Task: estimate the HSE06 result for TaV2 (Fd-3m) (on the lattice of TaMo2).
Answer: density of states within about 0.2 eV of the Fermi level 1.511 states/eV per atom

Task: estimate the HSE06 result for PbCd2ZnSe4 (P1) (Cm ordering, 46% unlike pairs).
Answer: calculated band gap 0.96 eV

Q: What does r2SCAN give for LaCdPb (P63mc)?
A: The density is 8.774 g/cm³, the mean distance to the nearest neighbour is 3.124 Å, the lattice constant a is 5.129 Å, the lattice constant c is 7.618 Å and the mean distance from the Cd site to its 10 nearest neighbours is 3.359 Å.

Task: estimate the r2SCAN result for L12 TiRh3 (biaxially strained by +1.2% in the (110) plane) (remark: doubtful: the k-mesh, or the interpolation on it, may be too coarse).
Answer: density of states within about 0.2 eV of the Fermi level 0.891 states/eV per atom

Task: estimate the MACE-MPA-0 (machine-learned potential) result for Fe6PtPdNi2 (P4mm) (-4.5% biaxial (001) strain at constant perpendicular cell length).
Answer: energy relative to the unstrained cell 54.76 meV/atom and mean in-plane stress, positive in tension -16.91 GPa

Task: estimate the rVV10 result for InSnCrCl6 (P3) (remark: without LO-TO splitting).
Answer: highest zone-center phonon 307 cm-1

When unstrained BeO (P42/mnm) is measured, the volume is 6.97 Å³/atom (diffraction).
Task: estimate the r2SCAN-L result for beta-BeO (-1% uniaxial deformation along [100]).
Answer: volume 7.1 Å³/atom

Task: estimate the PBEsol+SOC result for U2CoPtSn (Pmc21) (remark: doubtful).
Answer: magnetic moment 0.37 μB/atom

Task: estimate the PBEsol+DMFT result for Mn2CoAl3 (P4/mmm) (+3% biaxial (001) strain at constant perpendicular cell length).
Answer: largest lasting moment of a d shell in the paramagnet 2.418 μB and largest instantaneous moment of a d shell 2.873 μB

When C26H16 (P-1) is measured, the volume is 9.28 Å³/atom (123 K, diffraction).
Q: What does rVV10 give for C26H16 (P-1)?
A: The volume is 9.0 Å³/atom.

Task: estimate the PBEsol result for Ir2NiCu5 (C2/m) (on the lattice of Co2NiCu5).
Answer: density of states within about 0.2 eV of the Fermi level 0.663 states/eV per atom and largest spin moment on one atom 0.000 μB

Q: What does PBEsol+DMFT give for MnCo4Te6 (R-3) (biaxially strained by -3% in the (0001) plane) (remark: not the ground state)?
A: The largest lasting moment of a d shell in the paramagnet is 2.942 μB and the largest instantaneous moment of a d shell is 3.200 μB.